We ran HSE06@PBE on the (110) surface of C in Fd-3m (7.5 Å film, hydrogen-capped) and found that its calculated band gap is 2.95 eV. In experiments on bulk C (diamond II, Fd-3m), the band gap is 5.47 eV.
When the (100) surface of Sc₃Ga₂N₅ in C2/m, monoclinic (13.5 Å thick film) is calculated with DFT (PBEsol), the calculated band gap is 0.83 eV.
We ran DFT (PBE) on RuCu₂Al₆ in P-3m1, trigonal and found that its calculated band gap is 0.00 eV.
When Na₂H₈AsPO₁₀ in Pm, monoclinic is calculated with DFT (PBE), the calculated band gap is 4.42 eV.
We ran DFT-LDA on the (001) surface of rutile hafnia (6.4 Å thick film) and found that its calculated band gap is 4.19 eV. Measurements on HfO2 (phase not stated) find a band gap of 6.0 eV (gate oxide).
We ran PBE0@PBE on the (001) surface of α-cristobalite silica in P4₁2₁2, tetragonal (8.9 Å thick film) and found that its calculated band gap is 6.41 eV. Experimentally, bulk SiO2 (hexagonal, P3121) has a band gap of 8.9 eV (direct).
We ran RPBE on the (11-20) surface of Zn3SeTe2 in P3m1 (8.4 Å film) and found that its calculated band gap is 1.95 eV.
We ran HSE06 hybrid DFT on a (010) film of Y3Sc2InN6 (about 7 Å thick ({110} on the underlying tetragonal axes), with La for the outermost Y) and found that its calculated band gap is 1.08 eV.
When a sheet of 3R-tungsten disulfide in R3m, rhombohedral (1L) is calculated with DFT-LDA, the calculated band gap is 1.91 eV. Measurements on WS2 (R3m) find an optical gap of 2.02 eV (film, 1 layer, photoluminescence band centre).
We ran DFT (PBEsol) on LaMnSi in P4/nmm, tetragonal and found that its calculated band gap is 0.00 eV.
When the (001) surface of monoclinic silver carbonate (14.8 Å thick film) is calculated with HSE06@PBE, the calculated band gap is 2.18 eV. Experiment gives bulk Ag2CO3 (monoclinic, P21/m) a band gap of 2.5 eV.
When the (001) surface of anatase-type zirconium dioxide (16.2 Å thick film) is calculated with TPSS, the calculated band gap is 3.23 eV. Experiment gives ZrO2 (phase not stated) a band gap of 5.8 eV (gate oxide).
We ran vdW-DF-C09 on the (110) surface of Ni₂InSn in Fm-3m, cubic (9.0 Å thick film) and found that its calculated band gap is 0.00 eV.
When MgBe₅B₄O₁₂ in P2/m, monoclinic is calculated with HSE06@PBE, the calculated band gap is 7.34 eV.
When the (10-10) surface of wurtzite indium nitride (9.1 Å thick film) is calculated with HSE06 hybrid DFT, the calculated band gap is 1.04 eV. Measurements on bulk InN (wurtzite, P63mc) find a band gap of 0.7 eV (298 K, approximate).
When the (010) surface of SnGe2Te3 in Cm (4.3 Å film) is calculated with r2SCAN meta-GGA, the calculated band gap is 0.64 eV.